Within r²SCAN, K2NaCrF6 (space group Fm-3m) is found to have a density of 3.18 g/cm3, an energy relative to competing phases of -43 meV atom⁻¹ and an E_coh per atom of 4.32 eV atom⁻¹.
Within r²SCAN, MoAlB4 (space group P6/mmm) is found to have a bulk modulus B of 244 GPa.
EuNi5 (space group P6/mmm, no. 191) was studied in r²SCAN, where its cell volume per atom equals 13.7 Å^3/atom. Measurements on it find a volume of 13.73 Å³/atom (diffraction).
UOTe (space group P4/nmm, no. 129) was studied in GGA-PBE, where its density equals 9.47 g/cm3, its energy relative to competing phases equals -52 meV atom⁻¹, its E_coh per atom equals 5.95 eV atom⁻¹ and its DOS at EF equals 1.92 per eV per atom. Experimentally, it has a density of 10.55 g/cm³ (tetragonal).
Mo2GaC MAX phase (space group P63/mmc, no. 194) was studied in r²SCAN, where its heat of formation equals -0.12 eV atom⁻¹.
Within GGA-PBEsol, Cr3PtN (space group Pm-3m, no. 221) is found to have a heat of formation of -0.44 eV atom⁻¹.
Within r2SCAN+U, YMoO3 (space group R3c, no. 161) is found to have a cell volume per atom of 13.0 Å^3/atom.
Mn2Fe2SiP (space group P-6, no. 174) (double counting: fixed, kelvin: 600) was studied in PBEsol+DMFT at 600 K with a fixed double counting, where its magnetic-ion share of the DMFT DOS at the gap edge where that share is smaller (0 if gapless or if a wide band sets the gap) equals 0.0 %.
Ba2LuWO6 (space group Fm-3m, no. 225) was studied in GGA-PBE, where its net magnetization equals 0.00 μB per atom.
AgGaB4S8 (space group C2, no. 5) was studied in r²SCAN, where its cell volume per atom equals 16.2 Å^3/atom.
Li2Ti3Br8 (space group P3m1, no. 156) was studied in r²SCAN, where its modulus of rigidity equals 15.5 GPa and its modulus of elasticity equals 39 GPa.
YbHgSn (space group P63mc, no. 186) was studied in r²SCAN, where its heat of formation equals -0.58 eV atom⁻¹.